| Crystal | Symmetry | System | Functional | Result | experiment |
|---|---|---|---|---|---|
| Ta2O5 (ditantalum pentoxide) | Pmmn | - | r²SCAN | D_calc 7.59 g/cc; E_hull (compound itself excluded from the hull) 14 meV atom⁻¹; cohesive energy (E_coh) 7.38 eV/atom | Ta2O5 (phase not stated): density = 8.2 g/cm³ (printed as specific gravity); Ta2O5 (rhombic): cohesive energy = 7.1745 eV per atom (0 K) |
| CuI (copper monoiodide) | P-3m1 | no spin | r²SCAN+D4 | average volume per atom 26.5 Å³ per atom | CuI (F-43m): volume = 29.08 Å³/atom (diffraction) |